{"compound": "Ga8Se9", "space_group": "P3m1, trigonal", "method": "r2SCAN+rVV10", "V/N [Å^3/atom]": 24}
{"compound": "BaSr7Si4Se6", "space_group": "P21/m, monoclinic", "method": "DFT-r2SCAN", "V/N [Å^3/atom]": 30}
{"compound": "Be3SeS2", "space_group": "Cc, monoclinic", "method": "DFT-HSE06", "V/N [Å^3/atom]": 15}
{"compound": "Ta8SeS", "space_group": "P21/m, monoclinic", "method": "DFT-r2SCAN", "V/N [Å^3/atom]": 18}
{"compound": "Cs3Nb9Sb7", "space_group": "Pmm2", "method": "r2SCAN+rVV10", "V/N [Å^3/atom]": 30}
{"compound": "Mg4CoV3P16O48", "space_group": "P-1, triclinic", "method": "r2SCAN+U", "V/N [Å^3/atom]": 12}
{"compound": "V8Si8As7Te", "space_group": "P4mm, tetragonal", "method": "revTPSS", "V/N [Å^3/atom]": 14}
{"compound": "MgHg2Cd2Se5", "space_group": "I-4m2", "method": "r2SCAN+rVV10", "V/N [Å^3/atom]": 28}
{"compound": "CuMg6Ni11O18", "space_group": "P-1", "method": "r2SCAN+U", "V/N [Å^3/atom]": 9}
{"compound": "pyrite-type PdAs2", "method": "DFT-r2SCAN", "V/N [Å^3/atom]": 18, "experiment": "volume = 17.87 Å³/atom (diffraction)"}
{"compound": "Ni3PtN", "space_group": "Pm-3m, cubic", "method": "DFT-r2SCAN", "V/N [Å^3/atom]": 11}
{"compound": "Hg2Cd2TeS3", "space_group": "Cmm2, orthorhombic", "method": "r2SCAN+rVV10", "V/N [Å^3/atom]": 27}
{"compound": "CoFeSi2O6", "space_group": "P21/c, monoclinic", "method": "r2SCAN+U", "V/N [Å^3/atom]": 11}
{"compound": "orthorhombic GeS", "method": "r2SCAN+D4", "V/N [Å^3/atom]": 21, "experiment": "volume = 20.48 Å³/atom (diffraction)"}
{"compound": "Mo6Co5Si2", "space_group": "C2/m, monoclinic", "method": "DFT-PBEsol", "V/N [Å^3/atom]": 12}
{"compound": "MnIn30SiAs32", "space_group": "P-43m", "method": "r2SCAN+rVV10", "V/N [Å^3/atom]": 28}